According to r²SCAN, a barium dopant on a rubidium site (next to 3 Bi and 6 K) in Rb2K4SbBi [P-6m2, no. 187] (1 in every 6 substituted) has a lattice parameter a of 6.285 Å, a unit-cell edge length c of 10.93 Å, an average distance from the dopant site to its 9 nearest neighbors of 3.929 Å and a volumetric strain based on volume per atom of 0.143 %.

At the r²SCAN level, an arsenic dopant on a sulfur site (site 3 of 3) in ordered PbS0.75Se0.25 [Cmmm, no. 65] (1 in every 12 substituted) shows a lattice parameter a of 8.498 Å, a unit cell dimension b of 24.16 Å, a unit-cell edge length c of 4.251 Å, an average distance from the dopant site to its 6 nearest neighbors of 2.987 Å and a volumetric strain based on volume per atom of -0.281 %.

At the HSE06 level, S substituting for O (site 1 of 4) in KLiCd3O4 [Cm] (1 in 12) shows a lattice parameter a of 12.09 Å, a unit cell dimension b of 3.697 Å, a unit-cell edge length c of 8.835 Å, an average distance from the dopant site to its 4 nearest neighbors of 2.472 Å and a volumetric strain based on volume per atom of 4.233 %.

According to r²SCAN, YSc2InN4 [C2/m] has a lattice parameter a of 10.37 Å, a unit cell dimension b of 4.656 Å and a unit-cell edge length c of 9.320 Å.

According to r²SCAN, ordered ZnS0.5Se0.5 [Pmm2, no. 25] has a lattice parameter a of 3.906 Å, a unit cell dimension b of 3.908 Å and a unit-cell edge length c of 16.57 Å.

According to PBEsol, a (100)-oriented film of Ba2TiSe4 (~7 Å thick, indexed on the ordered crystal's axes) has a lattice parameter a of 4.909 Å, a unit cell dimension b of 16.19 Å, a mean nearest-neighbour (NN) spacing of 2.709 Å and a thickness between the outermost atoms of 5.527 Å.

At the r²SCAN level, an iron dopant on a cobalt site in MgLa2CoC [P4/mmm, no. 123] (1 in every 6 substituted) shows a lattice parameter a of 5.474 Å, a unit-cell edge length c of 3.659 Å, an average distance from the dopant site to its 2 nearest neighbors of 1.827 Å and a volumetric strain based on volume per atom of -0.015 %.

According to r²SCAN, In2AlP2As [P3m1] has a lattice parameter a of 4.117 Å and a unit-cell edge length c of 20.25 Å.

At the HSE06 level, Ca2CdAsBi [Cmc21, no. 36] shows a lattice parameter a of 4.495 Å, a unit cell dimension b of 16.63 Å, a unit-cell edge length c of 7.724 Å, a volumetric mass density of 5.482 g/cm³, a mean nearest-neighbour (NN) spacing of 2.872 Å and a smallest interatomic separation of 2.720 Å.

At the PBEsol level, an iridium dopant on a vanadium site in zircon-type GdVO4 (1 in every 6 substituted) shows a lattice parameter a of 7.197 Å, a unit-cell edge length c of 6.355 Å, an average distance from the dopant site to its 4 nearest neighbors of 1.838 Å and a volumetric strain based on volume per atom of 1.269 %.

At the r²SCAN level, Sn3Ge3Si8 [R3m, no. 160] shows a lattice parameter a of 4.054 Å and a unit-cell edge length c of 69.72 Å.

According to r²SCAN, K2PbZrSe4 [P2/m, no. 10] has a lattice parameter a of 7.464 Å, a unit cell dimension b of 4.138 Å and a unit-cell edge length c of 7.874 Å.

At the PBEsol level, VPd2 [Immm, no. 71] shows a lattice parameter a of 2.700 Å, a unit cell dimension b of 3.760 Å, a unit-cell edge length c of 8.186 Å, a volumetric mass density of 10.54 g/cm³, a mean nearest-neighbour (NN) spacing of 2.663 Å and a smallest interatomic separation of 2.659 Å. As measured, it has a = 2.75, b = 3.751, c = 8.25 Å (diffraction, on the paper's own axes).

According to HSE06, Ru substituting for Ta in BaTa2O6 [P-31m] (25% Ru) has a lattice parameter a of 5.308 Å, a unit-cell edge length c of 5.710 Å, an average distance from the dopant site to its 6 nearest neighbors of 1.951 Å and a volumetric strain based on volume per atom of -1.146 %.

According to r²SCAN, a molybdenum dopant on a copper site in CuBC4N4 [P-43m, no. 215] (1 in every 4 substituted) has a lattice parameter a of 5.405 Å, an average distance from the dopant site to its 4 nearest neighbors of 1.974 Å and a volumetric strain based on volume per atom of 1.106 %.

According to r²SCAN, a molybdenum dopant on a zirconium site (next to 3 C and 3 N) in Zr2TiCN2 [P3m1, no. 156] (Mo doping level: 25%) has a lattice parameter a of 3.168 Å, a unit-cell edge length c of 7.700 Å, an average distance from the dopant site to its 6 nearest neighbors of 2.229 Å and a volumetric strain based on volume per atom of -3.439 %.

At the PBEsol level, a vanadium dopant on a lanthanum site in fergusonite LaNbO4 [C2/c, no. 15] (1 in every 4 substituted) shows a lattice parameter a of 7.127 Å, a unit cell dimension b of 11.45 Å, a unit-cell edge length c of 5.131 Å, an average distance from the dopant site to its 8 nearest neighbors of 2.333 Å and a volumetric strain based on volume per atom of -5.733 %.

According to PBEsol, a vanadium dopant on a silver site in orthorhombic AgCNS [Pnnm, no. 58] (1 in every 8 substituted) has a lattice parameter a of 6.736 Å, a unit cell dimension b of 11.04 Å, a unit-cell edge length c of 4.021 Å, an average distance from the dopant site to its nearest neighbor of 1.943 Å and a volumetric strain based on volume per atom of -5.499 %.

According to PBEsol, MnFe2Al [I4/mmm] has a lattice parameter a of 3.959 Å and a unit-cell edge length c of 5.588 Å.

According to r²SCAN, CaPdBi [F-43m] has a lattice parameter a of 6.761 Å, a volumetric mass density of 7.639 g/cm³, a mean nearest-neighbour (NN) spacing of 2.928 Å and a smallest interatomic separation of 2.928 Å.

At the r²SCAN level, a beryllium dopant on an iridium site in arsenopyrite-type IrN2 (1 in every 12 substituted) shows a lattice parameter a of 4.838 Å, a unit cell dimension b of 4.865 Å, a unit-cell edge length c of 4.867 Å, an average distance from the dopant site to its 6 nearest neighbors of 2.077 Å and a volumetric strain based on volume per atom of -0.934 %.

According to r²SCAN, a hafnium dopant on a calcium site in Ca2Zn3InGa4 [C222, no. 21] (1 in every 6 substituted) has a lattice parameter a of 5.863 Å, a unit cell dimension b of 5.868 Å, a unit-cell edge length c of 11.21 Å, an average distance from the dopant site to its 16 nearest neighbors of 3.308 Å and a volumetric strain based on volume per atom of -2.533 %.

According to r²SCAN, a chlorine dopant on an iodine site in Ba4N2HI [R-3m, no. 166] (1 in every 4 substituted) has a lattice parameter a of 4.102 Å, a unit-cell edge length c of 45.23 Å, an average distance from the dopant site to its 6 nearest neighbors of 3.528 Å and a volumetric strain based on volume per atom of -1.600 %.

According to PBEsol, Zr3Mn2Zn [P4/mmm, no. 123] has a lattice parameter a of 3.182 Å, a unit-cell edge length c of 9.707 Å, a volumetric mass density of 7.587 g/cm³, a mean nearest-neighbour (NN) spacing of 2.729 Å and a smallest interatomic separation of 2.685 Å.

According to r²SCAN, a gallium dopant on a nickel site in D011 NiAl3 (1 in every 8 substituted) has a lattice parameter a of 6.530 Å, a unit cell dimension b of 7.431 Å, a unit-cell edge length c of 4.836 Å, an average distance from the dopant site to its 9 nearest neighbors of 2.622 Å and a volumetric strain based on volume per atom of 2.447 %.

According to r²SCAN, a lithium dopant on a sodium site (site 2 of 2) in alpha-NaVO3 (1 in every 8 substituted) has a lattice parameter a of 10.44 Å, a unit cell dimension b of 9.548 Å, a unit-cell edge length c of 5.842 Å, an average distance from the dopant site to its 6 nearest neighbors of 2.376 Å and a volumetric strain based on volume per atom of -1.087 %.

At the r²SCAN level, Pt2Si [I4/mmm] shows a lattice parameter a of 3.945 Å and a unit-cell edge length c of 5.955 Å. When it is measured, a = 3.93, c = 5.92 Å (ZrH2 type).

At the r²SCAN level, W8Ru [I4/mmm, no. 139] shows a lattice parameter a of 9.463 Å, a unit-cell edge length c of 3.157 Å, a volumetric mass density of 18.46 g/cm³, a mean nearest-neighbour (NN) spacing of 2.718 Å and a smallest interatomic separation of 2.707 Å.

At the r²SCAN level, a tungsten dopant on an iridium site in A15 V3Ir (1 in every 8 substituted) shows a lattice parameter a of 4.764 Å, an average distance from the dopant site to its 12 nearest neighbors of 2.673 Å and a volumetric strain based on volume per atom of 0.530 %.

According to r²SCAN, V2Cr3 [I4/mmm, no. 139] has a lattice parameter a of 2.878 Å and a unit-cell edge length c of 14.46 Å.

At the r²SCAN level, a sulfur dopant on a selenium site in Y5NiSe4 [I4/m, no. 87] (1 in every 12 substituted) shows a lattice parameter a of 9.052 Å, a unit-cell edge length c of 5.777 Å, an average distance from the dopant site to its 6 nearest neighbors of 2.851 Å and a volumetric strain based on volume per atom of -0.849 %.

At the PBEsol level, a vanadium dopant on a zirconium site in a sheet of ordered Zr0.5Ti0.5I2 (1 in every 6 substituted) shows a lattice parameter a of 3.717 Å, a unit cell dimension b of 6.647 Å, a thickness between the outermost atoms of 4.295 Å, an average distance from the dopant site to its 8 nearest neighbors of 2.954 Å and a per-atom area change ΔA/A_0 of 0.732 %.